First-principles data

formula, symmetry, system, experiment, theory, remark, result
Ca2In2S5, P-3m1, "biaxial ε∥ = -0.8%, (0001) plane", -, HSE06+D3, -, cell length a 3.983 Å; c-axis lattice parameter 16.36 Å; density 3.471 g/cm³; mean NN distance 2.538 Å; min. In–1NN distance 2.358 Å; distance from In to its farthest first-shell neighbor 2.529 Å
ordered Si1.5Ge0.5C3, Cm, "biaxial ε∥ = -1.5%, (100) plane", -, DFT-HSE06, -, cell length a 15.69 Å; lattice constant b 2.982 Å; c-axis lattice parameter 4.344 Å; density 3.889 g/cm³; mean NN distance 1.721 Å; min. C–1NN distance 1.606 Å
potassium phosphide, P63/mmc, "biaxial ε∥ = +1.2%, (0001) plane", "unstrained K3P (Na3As type, P63/mmc): a = 5.691, c = 10.05 Å", DFT-r2SCAN, -, cell length a 5.745 Å; c-axis lattice parameter 10.00 Å; density 1.722 g/cm³; mean NN distance 3.306 Å; min. K–1NN distance 3.303 Å; distance from K to its farthest first-shell neighbor 3.726 Å
eta-AuSn4, Ccce, "biaxial ε∥ = -0.8%, (010) plane", "AuSn4 (Ccce): a = 6.547, b = 11.757, c = 6.496 Å (X-ray diffraction, on the paper's own axes); unstrained AuSn4 (η, PtSn4 type, Aea2): density = 9.2 g/cm³", DFT-r2SCAN, -, cell length a 6.438 Å; lattice constant b 12.13 Å; c-axis lattice parameter 6.481 Å; density 8.818 g/cm³; mean NN distance 2.883 Å; min. Sn–1NN distance 2.883 Å
BiInO3, R-3, -, -, DFT-r2SCAN, -, cell length a 5.831 Å; c-axis lattice parameter 14.60 Å; density 8.616 g/cm³; mean NN distance 2.188 Å; average bond length from O to its 4 closest atoms 2.288 Å
Au2MgY, Fm-3m, -, -, DFT-r2SCAN, -, cell length a 6.895 Å; density 10.28 g/cm³; mean NN distance 2.986 Å
Sn3SiGe4, R3m, -, -, DFT-r2SCAN, -, cell length a 4.223 Å; c-axis lattice parameter 41.90 Å; density 5.193 g/cm³; mean NN distance 2.551 Å
Cd2Hg3S3Se2, Imm2, -1.2% biaxial strain in the (001) plane, -, DFT-r2SCAN, -, cell length a 4.206 Å; lattice constant b 4.209 Å; c-axis lattice parameter 30.46 Å; density 6.656 g/cm³; mean NN distance 2.575 Å; min. Hg–1NN distance 2.567 Å
CuLaPdZn, R3m, "biaxial ε∥ = -2.4%, (11-20) plane", -, DFT-r2SCAN, -, cell length a 4.306 Å; c-axis lattice parameter 14.26 Å; density 7.960 g/cm³; mean NN distance 2.615 Å; min. Cu–1NN distance 2.501 Å; distance from Cu to its farthest first-shell neighbor 3.144 Å
ordered K0.5Na0.5NbO3, Pm, "biaxial ε∥ = -2.25%, (001) plane", "unstrained K0.5Na0.5NbO3 (alloy, Amm2): density = 4.46 g/cm³ (hot-pressed, dense ceramic)", DFT-r2SCAN, -, cell length a 3.960 Å; lattice constant b 3.852 Å; c-axis lattice parameter 8.275 Å; density 4.525 g/cm³; mean NN distance 2.021 Å; out-of-plane strain normal to (001) 3.787 %
SrLuO4, Cm, -, -, DFT-PBEsol, doubtful, cell length a 6.744 Å
potassium hexafluoroarsenate, R-3, uniaxial [0001] strain of +3%, "unstrained KAsF6 (R-3): a = 7.348, c = 7.274 Å (291 K, diffraction)", DFT-r2SCAN, -, cell length a 7.266 Å; c-axis lattice parameter 7.384 Å; density 3.364 g/cm³; mean NN distance 1.878 Å; min. F–1NN distance 1.741 Å; distance from F to its farthest first-shell neighbor 1.741 Å
AlMoRh2, P4/mmm, -, -, DFT-r2SCAN, -, cell length a 2.824 Å; c-axis lattice parameter 6.949 Å; density 9.854 g/cm³; mean NN distance 2.604 Å
AsCoO4, C2/m, at 6 gigapascals, -, r2SCAN+D3(BJ), -, cell length a 9.617 Å; lattice constant b 2.805 Å; c-axis lattice parameter 4.808 Å; density 5.817 g/cm³; mean NN distance 1.840 Å; min. Co–1NN distance 1.883 Å
CGe4Si5, I-4m2, -, -, DFT-r2SCAN, -, cell length a 3.747 Å; c-axis lattice parameter 26.69 Å; density 3.927 g/cm³; mean NN distance 2.280 Å; min. C–1NN distance 2.111 Å; distance from C to its farthest first-shell neighbor 2.111 Å
Al2Se2Te, I41md, -, -, DFT-r2SCAN, -, cell length a 7.323 Å; c-axis lattice parameter 10.80 Å; density 3.894 g/cm³; mean NN distance 2.447 Å; min. Te–1NN distance 2.571 Å; distance from Te to its farthest first-shell neighbor 2.571 Å
ordered GeS0.2Se0.6Te0.2, R3m, "biaxial ε∥ = +1%, (0001) plane", -, DFT-r2SCAN, -, cell length a 3.986 Å; c-axis lattice parameter 52.59 Å; density 5.232 g/cm³; mean NN distance 2.657 Å; min. Te–1NN distance 2.771 Å; distance from Te to its farthest first-shell neighbor 3.258 Å
Ag3Na3Sb2, R-3m, uniaxial [0001] strain of +1%, -, DFT-HSE06, -, cell length a 5.762 Å; c-axis lattice parameter 22.24 Å; density 4.954 g/cm³; mean NN distance 2.981 Å; min. Sb–1NN distance 2.740 Å; distance from Sb to its farthest first-shell neighbor 2.740 Å
GaIn2Se2Te, P3m1, uniaxial [11-20] strain of -0.8%, -, r2SCAN+D3(BJ), -, cell length a 4.036 Å; c-axis lattice parameter 25.39 Å; density 5.451 g/cm³; mean NN distance 2.629 Å; min. In–1NN distance 2.597 Å; distance from In to its farthest first-shell neighbor 2.787 Å
HfO4Sn, I-4m2, -, -, DFT-r2SCAN, -, cell length a 3.962 Å; c-axis lattice parameter 10.62 Å; density 7.199 g/cm³; mean NN distance 2.051 Å; average bond length from Sn to its 6 closest atoms 2.064 Å
Ag2InBSe4, I-4, -, -, DFT-HSE06, -, cell length a 5.931 Å; c-axis lattice parameter 10.69 Å; density 5.803 g/cm³; mean NN distance 2.290 Å
Sr2MgZn, Cmmm, -, -, DFT-r2SCAN, -, cell length a 5.542 Å; lattice constant b 5.569 Å; c-axis lattice parameter 8.534 Å; density 3.341 g/cm³; mean NN distance 3.430 Å; average bond length from Zn to its 8 closest atoms 3.364 Å
rock-salt strontium oxide, Fm-3m, -, "a = 5.16 Å (cubic), density = 4.99 g/cm³ (cubic, single crystal, 300 K)", DFT-r2SCAN, -, cell length a 5.170 Å; density 4.982 g/cm³; mean NN distance 2.585 Å; minimum pair distance r_min around Sr sites 2.585 Å
ordered ZrCuSiAs0.5P0.5, P4mm, -, -, DFT-r2SCAN, -, cell length a 3.614 Å; c-axis lattice parameter 9.618 Å; density 6.235 g/cm³; mean NN distance 2.535 Å
F2NiO2, P-1, uniaxial [010] strain of -1.2%, -, r2SCAN+rVV10, -, cell length a 4.723 Å; lattice constant b 4.825 Å; c-axis lattice parameter 5.297 Å; density 3.993 g/cm³; mean NN distance 1.600 Å; min. F–1NN distance 1.815 Å
HfN2Zn, P3m1, uniaxial [0001] strain of +4.5%, -, DFT-r2SCAN, -, cell length a 3.216 Å; c-axis lattice parameter 5.517 Å; density 9.136 g/cm³; mean NN distance 2.070 Å; min. Zn–1NN distance 1.995 Å; distance from Zn to its farthest first-shell neighbor 2.170 Å
Al2BGaP4, R3m, "biaxial ε∥ = +1.2%, (0001) plane", -, DFT-r2SCAN, -, cell length a 3.761 Å; c-axis lattice parameter 36.53 Å; density 2.877 g/cm³; mean NN distance 2.227 Å; min. Al–1NN distance 2.329 Å; distance from Al to its farthest first-shell neighbor 2.371 Å
Al2InN3, I-4m2, "biaxial ε∥ = +1%, (001) plane", -, DFT-r2SCAN, -, cell length a 3.260 Å; c-axis lattice parameter 13.61 Å; density 4.840 g/cm³; mean NN distance 1.951 Å; min. In–1NN distance 2.140 Å; distance from In to its farthest first-shell neighbor 2.140 Å
rock-salt barium telluride, -, -, "a = 6.99 Å (powder, X-ray diffraction), density = 5.13 g/cm³ (298 K)", DFT-r2SCAN, -, cell length a 7.062 Å; density 4.997 g/cm³; mean NN distance 3.531 Å; average bond length from Te to its 6 closest atoms 3.531 Å
Ca2CdO3, Immm, -, -, DFT-r2SCAN, -, cell length a 3.244 Å; lattice constant b 4.079 Å; c-axis lattice parameter 12.99 Å; density 4.647 g/cm³; mean NN distance 2.161 Å; average bond length from Cd to its 4 closest atoms 2.134 Å
InSScSe, R3m, -, -, DFT-PBEsol, -, cell length a 3.751 Å; c-axis lattice parameter 22.61 Å; density 4.898 g/cm³; mean NN distance 2.730 Å
pyrite-type silicon diphosphide, Pa-3, -, "a = 5.707 Å (298 K, diffraction)", DFT-r2SCAN, -, cell length a 5.726 Å; density 3.186 g/cm³; mean NN distance 2.237 Å